Calculated properties

With HSE06+D3, we obtain for MoO2 (molybdenum dioxide) (P63/mmc) a formation energy of -1.8 eV per atom. In experiments on MoO2 (P21/c), the formation enthalpy is -587.9 kJ/mol (298 K, Kubaschewski thermochemical tables). With r2SCAN, we obtain for Ac2FeGaO6 (R32) a formation energy of -2.9 eV per atom. Calculations on Ga2Ge2N2NaTh2(0001) surface (R-3m) with r2SCAN+rVV10 yield a vacuum work function of 2.2 eV. With r2SCAN, we obtain for AcB2CNi2(112) surface (I4/mmm) (treated as non-magnetic) a γ_surf of 1.0 J/m2. With r2SCAN, we obtain for HfWC2 (R3m) a formation energy of -0.5 eV per atom. With r2SCAN, we obtain for the (10-12) face of Ta2C (tantalum hemicarbide) (P-3m1) a vacuum work function of 4.2 eV. With r2SCAN+rVV10, we obtain for As6Ga3In3Te4Zn4 (Pc) a volume per atom of 26 A^3/atom. Calculations on BaBe2O3 (Cmcm) with r2SCAN yield a ρ of 4.13 g/cm³, a formation energy with respect to competing phases of 101 meV atom⁻¹ and a cohesive energy of the solid of 5.85 eV per atom.